DFT results

* Ba2SrLa3Ca6 (I4mm), +1.5% biaxial strain in the (110) plane: CHGNet 0.3.0 (machine-learned potential) (remark: without LO-TO splitting) top optical phonon 122 cm⁻¹
* Zn8Al (I4/mmm): SevenNet-l3i5 (machine-learned potential) volume 15.4 Å³ per atom
* Cs2KZrOH5 (I4mm), +1% uniaxial strain along [100], other dimensions held: PBEsol energy relative to the unstrained cell 0.224 meV/atom, uniaxial stress, positive in tension 0.355 GPa
* FeAl (Imma): r2SCAN+SOC density of states within about 0.2 eV of the Fermi level 0.570 states/eV per atom, largest spin moment on one atom 2.378 μB, largest orbital moment on one atom, in size 0.054 μB [expt.: FeAl (Pm-3m): ordered moment 0 μB (for Fe)]
* AuInSe2 (P1): PBEsol volume 25.7 Å³ per atom
* Hf2V2CN2 (Imm2): BEEF-vdW energy of formation -0.93 eV per atom
* half-Heusler HfPtGe (F-43m), at 5 GPa: PBEsol (remark: without LO-TO splitting) top optical phonon 194 cm⁻¹
* vacancy-ordered double perovskite rubidium hexachlorostannate, +2% uniaxial strain along [001], other dimensions held: r2SCAN+D3(BJ) energy relative to the unstrained cell 0.856 meV/atom, uniaxial stress, positive in tension 0.479 GPa
* CoBiS (Pmn21), +1.5% biaxial strain in the (010) plane: PBEsol (remark: without LO-TO splitting) top optical phonon 328 cm⁻¹
* ordered ZnSe0.5Te0.5 (P3m1): PBEsol (remark: without LO-TO splitting) top optical phonon 230 cm⁻¹
* Sc3Pd2Ni (P4/mmm): mBEEF theoretical band gap 0.00 eV
* Ba2SrMn2O8 (R-3m), +1.5% biaxial strain in the (0001) plane, other dimensions held: HSE06 theoretical band gap 3.40 eV
* Sr2ZnO2Br2 (C2/m), +1% biaxial strain in the (100) plane, other dimensions held: PBEsol energy relative to the unstrained cell 1.235 meV/atom, mean in-plane stress, positive in tension 0.905 GPa
* ScRuNiGa (F-43m): HSE06 lowest optical phonon at the zone centre (negative if imaginary) 192.5 cm⁻¹
* CaSc2ZrO6 (R3), +2.4% shear strain between [11-20] and [0001]: PBEsol static permittivity 18.7
* Sn3PtS6Se2 (P3m1), +1.2% uniaxial strain along [11-20]: PET-OMat-S+D3(BJ) (machine-learned potential) (remark: without LO-TO splitting) top optical phonon 345 cm⁻¹
* BaIn2S2Se2 (Cccm): MACE-MPA-0 (machine-learned potential) energy of formation -1.06 eV per atom
* TaMoN2 (Pmma): HSE12+SOC theoretical band gap 0.00 eV
* RbLi2InBr4Cl2 (P-1): r2SCAN+D3(BJ)-ATM static permittivity 6.9
* MgBe2F6 (P-31m): PBEsol elastic constant C33 190.9 GPa, elastic constant C44 66.99 GPa, Poisson's ratio (Hill average) 0.275, longitudinal speed of sound in a polycrystal 7.864 km/s, transverse speed of sound in a polycrystal 4.378 km/s, elastic Debye temperature 710.2 K
* CsTl2InCl6 (R3), on the lattice of CsK2InCl6: PBEsol lowest optical phonon at the zone centre (negative if imaginary) 29.18 cm⁻¹
* Al6P5As (Pmm2): r2SCAN lowest optical phonon at the zone centre (negative if imaginary) 86.35 cm⁻¹, mean lattice thermal conductivity at 300 K 53.18 W/(m K), mean lattice thermal conductivity at 300 K with a single isotope of each element 53.18 W/(m K)
* Sc6Ga2N (Fm-3m): HSE06 density of states within about 0.2 eV of the Fermi level 0.773 states/eV per atom
* ordered Ba0.5Sr0.5CdOS (P3m1): r2SCAN+D3(BJ) static permittivity 10.3